Simulation summary

formula, space group, system, theory, V/N [A^3/atom], measured
NiAs-type CrAs, "P6₃/mmc, No. 194", -, LDA, 14.9, CrAs (Pnma): volume = 15.57 Å³/atom (diffraction)
matlockite-type SrFCl, -, -, PBE, 20.6, volume = 19.74 Å³/atom (diffraction)
rocksalt PbSe, -, -, PBEsol, 28.4, volume = 28.71 Å³/atom (diffraction)
NbW₂MoSe₈, "Pmm2, No. 25", uniaxial strain ε = -1% along [001], rev-vdW-DF2, 20.7, -